[the Bethe-Salpeter equation (on r²SCAN's bands)] orthorhombic calcium zirconate [Pnma, no. 62]: binding energy of the lowest singlet exciton by the Bethe-Salpeter equation = 0.565 eV, height of the lowest singlet exciton above the lowest triplet = 67.4 meV, best-polarised oscillator strength of the first bright exciton = 3.4 per nm³, total oscillator strength of the first bright exciton = 1.13 per nm³, separation of the lowest singlet from the first that isn't dark = 18 meV, height of the first bright exciton above the lowest singlet = 18 meV
[r2SCAN] orthorhombic Y2BeO4 [Pnma, no. 62]: lattice thermal conductivity in its best direction at 300 K by the Boltzmann equation in r2SCAN = 5.78 W/(m K)
[r²SCAN+U] triclinic Na2Ni3O5 [P-1, no. 2] (remark: without scattering by spins): lattice thermal conductivity along a at 300 K by the Boltzmann equation in r2SCAN+U = 11.13 W/(m K), lattice thermal conductivity along b at 300 K by the Boltzmann equation in r2SCAN+U = 8.77 W/(m K), lattice thermal conductivity along c at 300 K by the Boltzmann equation in r2SCAN+U = 7.42 W/(m K), lattice thermal conductivity in its best direction at 300 K by the Boltzmann equation in r2SCAN+U = 11.75 W/(m K), mean lattice thermal conductivity with one isotope of each element at 300 K by the Boltzmann equation in r2SCAN+U = 9.51 W/(m K)
[derived from AMSET without the carriers' screening of phonons (r²SCAN's bands fitted to HSE06's, with spin-orbit coupling), and from the phonons' Boltzmann equation (r²SCAN+rVV10)] tetragonal Bi2OS2 [P4/nmm, no. 129]: peak figure of merit with electrons at 600 K for the lattice scaled from 300 K = 0.53
[HSE06] orthorhombic sulfur dioxide (SO2) [Aea2, no. 41]: calculated band gap = 4.09 eV
[r2SCAN] rhombohedral SrGa2Sb2O7 [R32, no. 155]: shear modulus = 17 GPa, Young's modulus = 46 GPa
[HSE06+D3] orthorhombic K2PtO2 [Immm, no. 71]: calculated band gap = 2.90 eV
[r2SCAN] monoclinic Gd5Y3O12 [C2, no. 5]: calculated band gap = 4.11 eV
[an independent-particle absorption spectrum (r²SCAN+rVV10, shifted to HSE06's gap)] monoclinic MoTe2O7 [P21/c, no. 14]: calculated height of the onset of absorption above the band gap = 0.08 eV, birefringence at 589 nm = 0.105, refractive index at 589 nm = 2.27
[HSE06] orthorhombic lithium iron phosphate (LiFePO4) [Pnma, no. 62], temperature: 300: share of the heat-carrying phonons' scattering that is by four-phonon collisions at 300 K by the Boltzmann equation in HSE06 = 15.0 %, free path beyond which half of the heat is carried at 300 K by the Boltzmann equation in HSE06 = 9.0 nm
[Boltzmann equation in r²SCAN+U] orthorhombic copper tetraborate (CuB4O7) [Cmcm, no. 63]: share of the lattice thermal conductivity that is tunnelling between modes at 300 K by the Boltzmann equation in r2SCAN+U = 1.87 %, mean width of the phonons, as a share of their frequency, in r2SCAN+U at 300 K = 0.6 %
[full matrix elements in PBEsol, on HSE06's bands] chalcopyrite-type BeSiP2, carriers: electrons: electron mobility from full matrix elements = 550 cm²/(V s)
[r2SCAN] MnPt5 [Cmmm]: width of the hyperbolic range of photon energy = 0.00 eV, chroma C* = 2, lightness L* = 85.1, redness a* = 0.00, yellowness b* = 2, least plasma energy over polarisations = 4.63 eV
[r2SCAN] cubic bismuth ruthenate (Bi2Ru2O7) [Fd-3m, no. 227]: calculated band gap = 0.00 eV
[HSE06] MgZn3Se4 [I-42m], temperature: 300, grain: 1: lattice thermal conductivity in its best direction at 300 K by the Boltzmann equation in HSE06 = 12.92 W/(m K), mean lattice thermal conductivity with one isotope of each element at 300 K by the Boltzmann equation in HSE06 = 13.47 W/(m K), share of the heat-carrying phonons' scattering that is by four-phonon collisions at 300 K by the Boltzmann equation in HSE06 = 15.0 %, free path beyond which half of the heat is carried at 300 K by the Boltzmann equation in HSE06 = 148.0 nm, lattice thermal conductivity along a at 300 K by the Boltzmann equation in HSE06 = 12.89 W/(m K), lattice thermal conductivity along b at 300 K by the Boltzmann equation in HSE06 = 12.89 W/(m K)
[r2SCAN] K2Ti4O9 [C2/m]: lattice thermal conductivity in its best direction at 300 K by the Boltzmann equation in r2SCAN = 4.22 W/(m K)
[r²SCAN+rVV10] orthorhombic HgCd2SeS2 [Cmc21, no. 36]: density = 5.98 g/cm³, energy above competing phases = 29 meV/atom, cohesive energy = 2.62 eV/atom
[r2SCAN] MoCo3 [P-6m2]: largest atomic moment = 1.96 μB, magnetisation = 0.00 T, size of the spin polarisation at Fermi level = 0.00 %, lead of parallel spins over the best other order = -10 meV per magnetic atom
[Eliashberg theory (on r²SCAN's linear response, with PBEsol's spin-orbit correction)] monoclinic Li3BaSn2 [C2/m, no. 12]: Sommerfeld coefficient γ in r2SCAN, with any correction for spin-orbit coupling = 5.81 mJ/(mol K²), superconducting temperature by anisotropic Eliashberg theory in r2SCAN, with any correction for spin-orbit coupling = 0.0 K, electron-phonon coupling λ = 0.37, superconducting temperature by isotropic Eliashberg theory in r2SCAN, with any correction for spin-orbit coupling = 0.0 K, product of λ and the phonons' mean square energy in r2SCAN, with any correction for spin-orbit coupling = 107 meV², logarithmic mean energy of the phonons that couple in r2SCAN, with any correction for spin-orbit coupling = 10.2 meV
[r2SCAN] rocksalt praseodymium nitride: energy of formation = -1.50 eV/atom; vs lab value: formation enthalpy -321.3 kJ/mol (powder, 298 K, oxide melt solution calorimetry)
[r²SCAN+U] orthorhombic Cr2SnTeO8 [Cmmm, no. 65]: shear modulus = 113 GPa, Young's modulus = 289 GPa
[HSE06] rhombohedral Sr2BN2Br [R-3m, no. 166]: energy of formation = -1.48 eV/atom
[r²SCAN+rVV10] cubic Mg2RuGe [Fm-3m, no. 225]: net moment = 0.00 μB/atom
[r2SCAN] pyrite-type CdSe2 [Pa-3]: net moment = 0.00 μB/atom